r2SCAN predicts that orthorhombic ScAlB₄ in No. 55 has a Sc 3d orbital occupancy per atom of 1.8, a centre of gravity of the occupied Sc 3d states with respect to the Fermi energy of -3.54 eV, an Al 3p orbital occupancy per atom of 1.6, a centre of gravity of the occupied Al 3p states with respect to the Fermi energy of -7.43 eV, a B 2p orbital occupancy per atom of 2.7 and a centre of gravity of the occupied B 2p states with respect to the Fermi energy of -5.16 eV.
HSE06 gives tetragonal Sr₅Sb₃F in No. 140 a calculated smallest direct band-gap energy Eg,dir of 1.25 eV, a calculated band gap in the presence of spin-orbit coupling of 0.99 eV and a calculated minimum vertical band gap in the presence of SOC of 1.06 eV.
r2SCAN+rVV10 predicts that benzene I (C₆H₆) has a Pugh's ratio B/G of 2.09, a compressional wave velocity of 3.68 km/s, a vt of 1.99 km/s, an average acoustic velocity of 2.22 km/s, a θD of 315 K and a κph,min of 0.97 W/m-K.
r2SCAN+rVV10 gives Tl3PuSb2Te6 in C2/m an average volume of thallium atoms by Bader partitioning of 31.9 Å³, an average volume of plutonium atoms by Bader partitioning of 23.8 Å³, an average volume of antimony atoms by Bader partitioning of 25.6 Å³ and an average volume of tellurium atoms by Bader partitioning of 39.9 Å³.
r2SCAN gives orthorhombic Sr₂AuIn₅ in No. 63 a calculated VBM–CBM gap of 0.00 eV.
r2SCAN predicts that spinel MgSc2Se4 in Fd-3m has a η of the EFG at Se of 0.00.
r2SCAN gives trigonal Y₂NiPt₃Ga₂ in No. 156 an unscreened plasma frequency of 4.68 eV, a Fermi-surface rms average of vF of 5.60 ×10⁵ m/s, an interconnect figure of merit ρλ of 13.8 ×10⁻¹⁶ Ω m², a plasma frequency along the direction where it is lowest of 3.56 eV, a maximum plasma energy ħω_p of 5.15 eV and a figure of merit ρλ along the optimal transport axis of 11.6 ×10⁻¹⁶ Ω m².
r2SCAN+rVV10 gives K2RuBr6 in C2/m a mean Ru spin moment together with the spin it induces in its surroundings of 2 μB.
r2SCAN gives hexagonal Ti₂SbN in No. 194 a reflectance at a wavelength of 450 nm of 57 %, a reflectance at a wavelength of 550 nm of 50 %, a reflectance at a wavelength of 633 nm of 57 % and a reflectance at a wavelength of 650 nm of 58 %.
r2SCAN gives monoclinic Bi₃O₄F in No. 15 an electron effective mass me* at 20° from c of 0.40 m₀, an electron effective mass along the b axis of 0.52 m₀ and an electron effective mass along an axis tilted 12 degrees from [101] of 2.1 m₀.
r2SCAN+rVV10 gives AgW2O2F9 in P2/c a minimum W–O interatomic distance of 1.68 Å, a minimum W–F interatomic distance of 1.86 Å and a minimum Ag–F interatomic distance of 2.54 Å.
r2SCAN predicts that Eu₂Hf₂O₇ pyrochlore has a principal EFG component Vzz at the Hf site of 34.6 ×10²¹ V/m², a η of the EFG at Hf of 0.00, a magnitude of CQ(Hf) of 2820 MHz and a Hf NQR frequency ν_NQR (highest line) of 604 MHz.
r2SCAN predicts that cubic Co₃Si in No. 225 has a rigidity modulus of 103 GPa, an E of 267 GPa, a transverse contraction ratio of 0.30, a crystal density of 7.99 g/cc, a hydrostatic bulk modulus of 226 GPa and a universal anisotropy index (5G_V/GR + KV/KR − 6) of 1.2.
r2SCAN shifted to the HSE06 gap gives orthorhombic Sc₃VO₇ in No. 20 a refractive index along the a axis at 589 nm of 2.41, a refractive index for 589 nm light polarised parallel to the b-axis of 2.49 and a refractive index along the c axis at 589 nm of 2.39.
r2SCAN predicts that TaRh2Cu in Fm-3m has a C11 of 274 GPa, a C12 of 235 GPa and a C44 of 130 GPa.
r2SCAN+rVV10 predicts that monoclinic Cs₂Tl₂Te₂Se in No. 12 has a principal EFG component Vzz at the Te site of -19.1 ×10²¹ V/m², a η of the EFG at Te of 0.09, a principal EFG component Vzz at the Se site of 49.4 ×10²¹ V/m² and a η of the EFG at Se of 0.03.
r2SCAN+U gives monoclinic Ca₂FeIrO₆ in No. 12 a Fe 3d orbital occupancy per atom of 5.7, a centre of gravity of the occupied Fe 3d states with respect to the Fermi energy of -6.43 eV, an Ir 5d orbital occupancy per atom of 6.3, a centre of gravity of the occupied Ir 5d states with respect to the Fermi energy of -4.70 eV, an O 2p orbital occupancy per atom of 5.1 and a centre of gravity of the occupied O 2p states with respect to the Fermi energy of -3.83 eV.
r2SCAN predicts that orthorhombic CaMgPtGa in No. 38 has an Im ε_inter at ħω = 0.5 eV of 81, an Im ε_inter at ħω = 0.75 eV of 75, an Im ε_inter at ħω = 1 eV of 38, an Im ε_inter at ħω = 1.25 eV of 25, an Im ε_inter at ħω = 1.5 eV of 16 and an Im ε_inter at ħω = 2 eV of 12.
r2SCAN+rVV10 predicts that monoclinic KTl₃Pu₂Se₆ in No. 12 has a minimum Pu–Se interatomic distance of 2.70 Å, a minimum Tl–Se interatomic distance of 3.08 Å and a minimum K–Se interatomic distance of 3.21 Å.
r2SCAN gives LiTlS2 in Pna21 a principal EFG component Vzz at the Li site of 0.009 ×10²¹ V/m², a η of the EFG at Li of 0.68, a magnitude of CQ(Li) of 0.0086 MHz, a Li NQR frequency ν_NQR (highest line) of 0.0046 MHz, a principal EFG component Vzz at the Tl site of 1.49 ×10²¹ V/m² and a η of the EFG at Tl of 0.39.
r2SCAN+U gives triclinic Sr₁₆V₁₂O₃₉ in No. 1 a Pugh's ratio B/G of 1.66, a compressional wave velocity of 7.12 km/s, a vt of 4.12 km/s, an average acoustic velocity of 4.57 km/s, a θD of 587 K and a κph,min of 1.6 W/m-K.
r2SCAN predicts that tetragonal Zr₄RhBi₂ in No. 140 has a ρλ product along the least favorable axis of 87.3 ×10⁻¹⁶ Ω m².
r2SCAN predicts that tetragonal BaCu₄Si₂ in No. 140 has a Ba 5p orbital occupancy per atom of 6.0, a centre of gravity of the occupied Ba 5p states with respect to the Fermi energy of -13.55 eV, a Cu 3d orbital occupancy per atom of 9.7, a centre of gravity of the occupied Cu 3d states with respect to the Fermi energy of -3.28 eV, a Si 3p orbital occupancy per atom of 3.6 and a centre of gravity of the occupied Si 3p states with respect to the Fermi energy of -3.11 eV.
r2SCAN predicts that CaYPt4 in F-43m has a smallest platinum–platinum separation d_min of 2.70 Å, a minimum Ca–Pt interatomic distance of 3.17 Å and a minimum Y–Pt interatomic distance of 3.17 Å.
HSE06 gives cubic AgMn₂Se₄ in No. 227 a calculated energy gap for one spin direction of 1.92 eV.
r2SCAN gives orthorhombic Y₂Ni₂Zn in No. 71 a perceptual lightness L* of 78, an a* (CIELAB colour) of -1, a CIELAB b* of -1 and a chroma in the CIE L*a*b* colour space of 2.
HSE06 gives orthorhombic CrAsS in No. 29 a calculated VBM–CBM gap of 1.67 eV.
r2SCAN+rVV10 gives rhombohedral La₄Rh₂I in No. 166 a calculated band gap in the presence of spin-orbit coupling of 0.00 eV.
r2SCAN+rVV10 predicts that monoclinic Cs₃Mg₂PaS₆ in No. 12 has a ⟨q_Bader⟩(Cs) of 0.78 e, a ⟨q_Bader⟩(Mg) of 1.71 e, a ⟨q_Bader⟩(Pa) of 2.38 e and a ⟨q_Bader⟩(S) of -1.36 e.
r2SCAN gives chalcopyrite ZnGeP₂ a bulk modulus B of 84 GPa. In experiments on ZnGeP2 (I-42d), the bulk modulus is 79 GPa (energy-dispersive x-ray diffraction in a diamond anvil cell).
r2SCAN gives hexagonal BaPd₆Ge₄ in No. 187 a volume-normalized absorption cross section of a small nanosphere in water (400–700 nm) of 19 μm²/μm³ and a volume-normalized absorption cross section of a small nanosphere in water (700–1350 nm) of 6.2 μm²/μm³.
r2SCAN predicts that monoclinic LaAu₁₁Ga in No. 12 has an Im ε_inter at ħω = 0.5 eV of 108, an Im ε_inter at ħω = 0.75 eV of 70, an Im ε_inter at ħω = 1 eV of 47, an Im ε_inter at ħω = 1.25 eV of 34, an Im ε_inter at ħω = 1.5 eV of 22 and an Im ε_inter at ħω = 2 eV of 14.